Computed values

With GGA-PBEsol, we obtain for Li2AuGe (F-43m) an average DOS within approximately ±0.2 eV of the Fermi level of 0.255 states/eV per atom and a mean Fermi velocity ⟨vF⟩ of 9.757 10⁵ m/s. Calculations on Mo4Ag (Fmmm) (+1.5% uniaxial strain along [010]) with GGA-PBE yield a longest Mo–neighbour distance in the first coordination sphere of 3.308 Å and an average Poisson strain of -0.435 %. With PBE0@PBE, we obtain for In₂AlP₂As (I4̄m2) a computed electronic band gap of 2.23 eV. With MACE-MPA-0 (machine-learned potential), we obtain for elemental silicon-III a transverse acoustic velocity vT in polycrystalline form of 4.441 km/s and a Debye temperature from elastic constants of 553.0 K. As measured, it has a Debye temperature of 517 K (polycrystal, calorimetric, low-temperature heat capacity). As measured, Si (Fd-3m) has a transverse speed of sound of 5420 m/s (average value). With r²SCAN, we obtain for TaNb₄CN₄ (Amm2) (pressurized to 8 GPa) a computed electronic band gap of 0.00 eV. With rVV10, we obtain for Al4B4N7As (Pm) an average DOS within approximately ±0.4 eV of the Fermi level of 0.060 states/eV per atom. Calculations on Zr₃Co₂Al (Fd3̄m) with GGA-PBE yield a maximum site-projected spin moment of 0.000 μ_B. With GGA-PBE, we obtain for low quartz (silicon(IV) oxide) ((101̄0) in-plane biaxial strain of +2.4%) a strain energy Es of 4.000 meV per atom and a direction-averaged in-plane stress σip (positive for tension) of 2.241 GPa. Calculations on GaVS₂Se₂ (P4̄m2) ((001) in-plane biaxial strain of -4.5%) with DFT-LDA yield an average DOS within approximately ±0.2 eV of the Fermi level of 0.461 states/eV per atom, a spin polarization near the Fermi level of 57.29 % and a maximum site-projected spin moment of 1.218 μ_B. Calculations on Hf₂ZrSnO₈ (Cmmm) (pressurized to 1.5 GPa) with PET-OMat-S (machine-learned potential) yield an average volume per atom of 12.7 Å3/atom. Calculations on CdHgSe₂ (P3m1) (+2.4% axial strain along [11̄00] at fixed cross-section) with Stillinger-Weber (force field) (remark: without LO-TO splitting) yield a maximum zone-center phonon frequency (no LO-TO splitting) of 244 cm⁻¹. Calculations on 3C-SiC (F-43m) (+0.75% uniaxial strain along [110]) with Vashishta (force field) yield an average volume per atom of 10.4 Å3/atom. When unstrained SiC (F-43m) is measured, the volume is 10.35 Å³/atom (diffraction). With GGA-PBE, we obtain for orthorhombic PtSi (Pnma) (+1% biaxial strain in the (001) plane) a length of lattice vector a of 5.713 Å, a cell length b of 3.672 Å, a c-axis length of 5.924 Å, a density of 11.93 g cm⁻³, a mean nearest-neighbour distance of 2.440 Å and a minimum distance from Si to its nearest neighbors of 2.440 Å. In the lab, PtSi (Pnma) shows a = 5.577, b = 3.587, c = 5.916 Å (diffraction, on the paper's own axes). In the lab, unstrained PtSi (MnP type, Pnma) shows a density of 12.4 g/cm³. With GGA-PBEsol, we obtain for Fe4Co3Ni (Cmmm) an average DOS within approximately ±0.2 eV of the Fermi level of 0.999 states/eV per atom, a spin polarization near the Fermi level of -69.66 % and a maximum site-projected spin moment of 2.813 μ_B. With GGA-PBEsol, we obtain for α-caesium lead bromide an electron effective mass of 0.19 m0. Calculations on Fe₃Co (Cmmm) with EAM (force field) yield an average volume per atom of 11.5 Å3/atom. Calculations on HfTiCo3GeSi3 (Pm) (+6.75% shear strain between [010] and [001]) with GGA-PBE yield an average DOS within approximately ±0.2 eV of the Fermi level of 0.674 states/eV per atom, a strain energy Es of 12.79 meV per atom and a stress in shear of 4.496 GPa. Calculations on MoPb₂ (P6₂22) with r²SCAN yield an average volume per atom of 22.1 Å3/atom. Calculations on iron orthotantalate (FeTaO₄) (P2₁/c) with GGA-PBE (remark: doubtful) yield a direction-averaged hole mass mh (harmonic mean) of 1.005 m0. Calculations on Pb₃Sn₂ZnS₆ (P4mm) (pressurized to 1.5 GPa) with GGA-PBEsol yield a computed electronic band gap of 0.00 eV. Calculations on In2SeS (Pmn21) with HSE06@PBE yield a computed direct gap Eg,dir of 2.222 eV. Calculations on GaAl4As5 (R3m) with GGA-PBE yield an electron effective mass of 0.08 m0. Calculations on Cd2V2O7 (C2/m) (-3.6% biaxial strain in the (001) plane, other dimensions held) with r²SCAN yield a computed direct gap Eg,dir of 2.870 eV. With PET-OMat-S (machine-learned potential), we obtain for BiRuTi2O6 (R3) an average volume per atom of 11.7 Å3/atom.